DFT results

DFT-r2SCAN predicts that Pb6SSe3Te2 (C2/m) has a formation energy of -0.60 eV per atom.
DFT (LDA) predicts that an ultrathin sheet of Pt₃TeS₂Se₃ (Cm) (3-layer slab) (remark: doubtful) has an electron affinity of 4.62 eV.
DFT-PBEsol gives a neutral Zn vacancy (next to 4 Te) in CdZn3S2Te2 (P3m1) (32-atom cell, from the pure elements) (remark: doubtful) a formation energy of 1.73 eV.
DFT-PBEsol predicts that MgNi2H3 (Cmce) (remark: without LO-TO splitting) has a highest zone-center phonon frequency of 1694 cm⁻¹.
DFT-PBEsol gives a (101)-oriented surface of Ti₂Ni₂Al (P4/mbm) (9.6 Å thick) a work function of 3.74 eV.
PBEsol+DMFT gives a (010)-oriented surface of WCo₅Pt₆ (Cmmm) (5.7 Å thick) a largest lasting moment of a d shell in the paramagnet of 1.838 μB and a largest instantaneous moment of a d shell of 1.967 μB.
DFT-PBEsol predicts that niobium has a volume of 17.5 Å³ per atom. In the lab, it shows a volume of 18.07 Å³/atom (diffraction).
r²SCAN+rVV10 gives a neutral vacancy on the Ta sublattice (v_Ta) (site 4 of 5) in Ta₅VCN₅ (P3m1) (relative to the pure elements, supercell of 48 atoms) a formation energy of 4.18 eV.
DFT-PBEsol predicts that N on the O site (NO) in cesium uranyl chloride (C2/m) (25% N doping) (remark: doubtful: differences from other cells or methods may come from unequal k-meshes, smearings or other settings) has a largest spin moment on one atom of 0.317 μB.
AM05 gives Y₂Pd₆Si (R3̄m) (remark: doubtful: it includes the strain energy of another functional's geometry) a formation energy of -0.90 eV per atom.
DFT (LDA) predicts that HfGaAl (P4/nmm) has a volume of 16.6 Å³ per atom.
MS1 gives Au5Ag4Ge (P4/mmm) (remark: doubtful: it includes the strain energy of another functional's geometry) a formation energy of -0.03 eV per atom.
DFT-r2SCAN predicts that Pt substituting for Si in hexagonal diamond Si (P63/mmc) (1 in 48) has a lattice constant a of 3.808 Å, a lattice constant c of 6.400 Å, a mean distance from the doped site to its 4 nearest neighbours of 2.332 Å and a change in volume per atom of -0.333 %.
DFT-r2SCAN predicts that Cr12Fe2Ru (I4/m) has a calculated band gap of 0.00 eV.
DFT-PBEsol predicts that a (010)-oriented surface of NaTmS₂O₈ (P2₁/m) (10.3 Å thick) has a mean distance to the nearest neighbour of 1.619 Å, a distance between the film's outermost nuclei of 9.442 Å and a shortest distance between two atoms of 1.447 Å.
DFT-r2SCAN predicts that O on the N site (ON) in SrLaRh₂N₂ (P4̄m2) (site fraction 1/8) has a density of states within about 0.4 eV of the Fermi level of 0.414 states/eV per atom.
DFT-r2SCAN gives WNbCr2C3 (Cm) (remark: doubtful) a calculated band gap of 0.00 eV.
DFT (LDA) predicts that LiBaAlF₆ (P312) (remark: doubtful: it includes the strain energy of another functional's geometry) has a formation energy of -3.76 eV per atom.
DFT-PBEsol gives Au substituting for Mo (6-fold site) in Mo5Si3 (C2/c) (1 in 20) a density of states within about 0.4 eV of the Fermi level of 0.662 states/eV per atom.
DFT-r2SCAN predicts that the (10-11) surface of TaMo6 (R-3m) (7.6 Å film) has a work function of 4.03 eV.
PET-OMat-S (machine-learned potential) predicts that Sb on the Fe site (SbFe) (15-fold site) in Fe₅Si₃ (P6₃/mcm) (site fraction 1/20) has a substitution energy of 2.83 eV.
DFT-HSE06 predicts that Hf₃Ti₃Ge₂Si (P6̄2m) has a density of states within about 0.2 eV of the Fermi level of 0.368 states/eV per atom.
r²SCAN+rVV10 predicts that Hg₃InGa₂Te₃I₃ (P31m) has a volume of 34.3 Å³ per atom.
EAM (force field) gives Ag₂Cu₇ (R3̄) an elastic constant C44 of 39.63 GPa, a Poisson's ratio (Hill average) of 0.362, a longitudinal speed of sound in a polycrystal of 4.682 km/s, a transverse speed of sound in a polycrystal of 2.180 km/s and an elastic Debye temperature of 309.1 K.